Computed values

* La2MnZnAs2O2 (space group P-4m2): HSE calculated band gap Eg 1.92 eV
* orthorhombic Ru6Ga5Sn (space group Cmmm): r²SCAN calculated band gap Eg 0.00 eV
* C6H3F3 (space group C2/c), at 3 GPa: HSE12 calculated band gap Eg 5.70 eV
* NdCu2BiO2Se2 (space group P4mm): HISS (remark: doubtful: the run may have ended in a false, metastable or unconverged electronic or spin state) calculated band gap Eg 0.00 eV
* rhombohedral GeSi6C3 (space group R3m): HSE calculated band gap Eg 0.00 eV
* tetragonal Ga5P2As3 (space group I-4m2): HSE calculated band gap Eg 1.91 eV [measured: GaAs0.6P0.4 (alloy, F-43m): band gap = 1.91 eV (300 K)]
* orthorhombic Pt2GeSn (space group Pmma): HSE12 calculated band gap Eg 0.00 eV
* Ti4InGaC2 (space group R-3m), on the lattice of Hf4InGaC2: HSE calculated band gap Eg 0.00 eV
* orthorhombic CdGa3 (space group Cmmm): WC+SOC calculated band gap Eg 0.00 eV
* orthorhombic TaFeB (space group Cmcm), at p = 8 GPa: HSE12s calculated band gap Eg 0.00 eV
* triclinic C8H26Al2N4 (space group P-1), at p = 4.5 GPa: mTASK calculated band gap Eg 7.02 eV
* tetragonal Ti3Pd5 (space group P4/mmm), at p = 10 GPa: HSE calculated band gap Eg 0.00 eV
* cubic TiNi4Cu (space group F-43m), at p = 10 GPa: PBEsol+DMFT calculated band gap Eg 0.00 eV
* SrMoFeP2 (space group I-4m2), spins up-up-down: mBEEF calculated band gap Eg 0.00 eV
* B2 VRu (space group Pm-3m), at 8 GPa: MS-PBEl calculated band gap Eg 0.00 eV [measured: VRu (CsCl type, Pm-3m) at ambient pressure: band gap = 0 eV (a metal, no gap)]
* monoclinic Sn2Pb2HgS5 (space group Cm): HSE calculated band gap Eg 0.57 eV
* rhombohedral SnGeSe2 (space group R-3m): LAK calculated band gap Eg 0.00 eV
* Sc2InGa2N5 (space group R3m), at 1.5 GPa: vdW-DF-C09 calculated band gap Eg 0.76 eV
* antiferroelectric PbZrO3, under biaxial strain of +3% in the (001) plane: r²SCAN calculated band gap Eg 3.17 eV
* La3Zn4Si2 (space group P-62m): HSE calculated band gap Eg 0.00 eV
* orthorhombic TaIr2 (space group Cmmm): GGA-PBEsol calculated band gap Eg 0.00 eV
* Sc2Pd9Ga (space group P4/mmm): r²SCAN calculated band gap Eg 0.00 eV
* cubic Kr (space group Im-3m), at p = 1.5 GPa: TPSSh calculated band gap Eg 8.72 eV [measured: Kr (solid, Fm-3m) at ambient pressure: band gap = 11.7 eV]
* Sn3Te4 (space group R-3m), +1.5% biaxial strain in the (0001) plane: TM calculated band gap Eg 0.00 eV
* 2H-TaSe2 (space group P63/mmc): HISS+SOC calculated band gap Eg 0.00 eV [measured: band gap = 0 eV (2H, a metal, no gap)]
* YCr2AlO6 (space group R3), R3 order with 50% unlike pairs: TM (remark: not the ground state) calculated band gap Eg 2.03 eV
* tetragonal KNa2VO4 (space group I-42m): DD-r2SCANH calculated band gap Eg 7.68 eV
* monoclinic Ni3In2Te2 (space group C2/m), under biaxial strain of +1.5% in the (100) plane: HSE calculated band gap Eg 0.00 eV
* tetragonal NiAl4 (space group I4/m), under biaxial strain of +2.4% in the (001) plane: DFT-LDA calculated band gap Eg 0.00 eV
* Al2TeSe4 (space group C2/m): DD-RSH-CAM calculated band gap Eg 2.28 eV
* HfSTe (space group R-3m), at 2 GPa: rev-vdW-DF2 calculated band gap Eg 0.00 eV
* monoclinic CsK2TlCl4 (space group P2/m): GGA-PBEsol calculated band gap Eg 3.96 eV